{"compound": "Ag7In3", "space_group": "No. 156", "system": "indium-site tin (site 3 of 3), 11.1% Sn-doped", "method": "PBE+D3(BJ)", "remark": "doubtful", "density of states within about 0.4 eV of the Fermi energy [states/eV per atom]": 0.347}
{"compound": "vacancy-ordered double perovskite cesium hexachlorostannate(IV)", "method": "DFT-PBE", "G_H [GPa]": 4.34, "isotropic Young's modulus in the Voigt–Reuss–Hill (VRH) scheme [GPa]": 11.10, "elastic stiffness coefficient c11 [GPa]": 13.03, "elastic stiffness coefficient c12 [GPa]": 6.08, "elastic stiffness coefficient c44 [GPa]": 5.03, "Poisson's ratio (Voigt–Reuss–Hill average)": 0.280}
{"compound": "tungsten disulphide", "space_group": "No. 194", "system": "two-dimensional structure, 2 monolayers", "lab value": "WS2 (R3m): electron affinity = 3.62 eV (film, 1 layer, inverse photoemission with UPS)", "method": "rev-vdW-DF2", "E_vac − E_CBM [eV]": 4.16}
{"compound": "MoSi2Ti", "space_group": "No. 31", "method": "PET-MAD-S 1.6 (machine-learned potential)", "remark": "doubtful: it relaxed to a cell whose proportions differ from the given one's by over 8%", "mean atomic volume [Å3/atom]": 14.3}
{"compound": "GeLaSi(100) slab", "space_group": "No. 119", "system": "8.6 Å thick layer", "method": "DFT (r2SCAN)", "density of states within about 0.2 eV of the Fermi energy [states/eV per atom]": 0.443}
{"compound": "YScGeSiO7", "space_group": "P1", "method": "DFT-PBEsol", "calculated electronic band gap [eV]": 4.42}
{"compound": "N3NbTaV", "space_group": "No. 38", "method": "DFT-PBE", "length of lattice vector a [Å]": 2.822, "b-axis length [Å]": 2.905, "unit-cell edge length c [Å]": 14.97}
{"compound": "orthorhombic magnesium silicon nitride", "space_group": "No. 33", "method": "PET-OMat-S (machine-learned potential)", "mean atomic volume [Å3/atom]": 10.9}
{"compound": "NbSi4Ti", "space_group": "No. 22", "system": "niobium-site tungsten, 1-in-6 replacement", "method": "DFT-PBEsol", "density of states within about 0.4 eV of the Fermi energy [states/eV per atom]": 0.293}
{"compound": "ordered W0.5Mo0.5N", "space_group": "No. 156", "system": "neutral interstitial boron, periodic cell with 36 atoms", "method": "DFT-PBE", "largest displacement magnitude among host-lattice atoms [Å]": 1.102}
{"compound": "Ta4VC5", "space_group": "Immm", "system": "(010) surface, 4.4 Å film", "method": "DFT-PBE", "WF [eV]": 3.48}
{"compound": "ZrTiSi2", "space_group": "Pmc21", "system": "In substituting for Si (next to 2 Si, 3 Ti and 4 Zr), 1 in 16", "method": "DFT-PBEsol", "length of lattice vector a [Å]": 3.729, "b-axis length [Å]": 5.169, "unit-cell edge length c [Å]": 6.782, "mean dopant–neighbour distance over the 9 closest atoms [Å]": 2.749, "volume change per atom [%]": 2.079}
{"compound": "AlBiLaO6Sc", "space_group": "No. 146", "method": "r²SCANh", "calculated electronic band gap [eV]": 3.45}
{"compound": "ordered Zr0.5Ti0.5O2", "space_group": "No. 26", "method": "MACE-MPA-0 (machine-learned potential)", "remark": "doubtful", "mean atomic volume [Å3/atom]": 19.5}
{"compound": "AuKNa2O2(001) slab", "space_group": "No. 58", "system": "4.0 Å thick layer", "method": "DFT-PBE", "E_surf [J m⁻²]": 0.34}
{"compound": "AuLaSb2(100) slab", "space_group": "No. 129", "system": "8.8 Å thick layer", "method": "DFT (LDA)", "remark": "doubtful", "density of states within about 0.2 eV of the Fermi energy [states/eV per atom]": 0.416}
{"compound": "wurtzite magnesium telluride(10-10) slab", "system": "11.9 Å thick layer", "lab value": "bulk MgTe (β, wurtzite, P63mc): band gap = 3.49 eV (direct)", "method": "HSE06@PBE", "calculated electronic band gap [eV]": 3.27}
{"compound": "CdFeMg6O8", "space_group": "No. 123", "system": "neutral oxygen-site vacancy (next to 1 Cd, 1 Fe and 4 Mg), 32 atoms per supercell, pure elements as reference", "method": "DFT-PBE", "formation enthalpy [eV]": 4.48}
{"compound": "ordered NaMgSb0.5P0.5", "space_group": "No. 8", "method": "MACE-MPA-0 (machine-learned potential)", "formation energy [eV per atom]": -0.39}
{"compound": "ordered Sc0.8In0.2N", "space_group": "No. 139", "method": "PET-OMat-S (machine-learned potential)", "lowest zone-centre optic mode frequency (negative when imaginary) [cm⁻¹]": 108.3}
{"compound": "3C-carborundum", "space_group": "No. 216", "lab value": "volume = 10.35 Å³/atom (diffraction)", "method": "PET-OMat-S (machine-learned potential)", "mean atomic volume [Å3/atom]": 10.5}
{"compound": "HfO8Si2Sn", "space_group": "No. 65", "method": "DFT-PBE", "mean atomic volume [Å3/atom]": 10.4}
{"compound": "ordered Zn3Mo0.5W0.5N4", "space_group": "No. 6", "method": "PBEsol+U", "directionally averaged hole effective mass (harmonic mean) [m0]": 1.435}
{"compound": "Ge5Si", "space_group": "No. 44", "method": "PET-MAD-S 1.6 (machine-learned potential)", "formation energy [eV per atom]": 0.00}
{"compound": "Al2Ni(100) slab", "space_group": "No. 12", "system": "12.6 Å thick layer", "method": "DFT-PBEsol", "E_surf [J m⁻²]": 1.61}
{"compound": "ordered Ta0.5Nb0.5P", "space_group": "No. 44", "method": "PET-MAD-S 1.6 (machine-learned potential)", "formation energy [eV per atom]": -1.06}
{"compound": "MoSSe", "space_group": "No. 164", "system": "two-dimensional structure, 3 monolayers", "method": "PET-OMat-S+D3(BJ) (machine-learned potential)", "cleavage energy [J m⁻²]": 0.54}
{"compound": "Ge2ZrTiO8", "space_group": "P2", "method": "MACE-MPA-0 (machine-learned potential)", "formation energy [eV per atom]": -2.50}
{"compound": "HfO2", "space_group": "P42/nmc", "system": "(100) surface, 7.1 Å film", "lab value": "bulk HfO2 (monoclinic, P21/c): band gap = 6.0 eV (approximate)", "method": "HSE06@PBE", "calculated electronic band gap [eV]": 5.59}
{"compound": "L10 NiPt", "space_group": "P4/mmm", "system": "(110) surface, 3.8 Å film", "method": "DFT-PBE", "⟨d_NN⟩ [Å]": 2.549, "slab thickness d between the centres of the outermost atoms [Å]": 1.879, "minimum atomic pair distance r_min [Å]": 2.549}
{"compound": "ordered Hf0.5Zr0.5GeO4", "space_group": "No. 89", "method": "DFT-PBEsol", "remark": "doubtful", "directionally averaged hole effective mass (harmonic mean) [m0]": 2.460}
{"compound": "lead dibromide", "space_group": "No. 64", "system": "two-dimensional structure, 1-layer", "method": "DFT (LDA)", "cleavage energy [J m⁻²]": 0.15}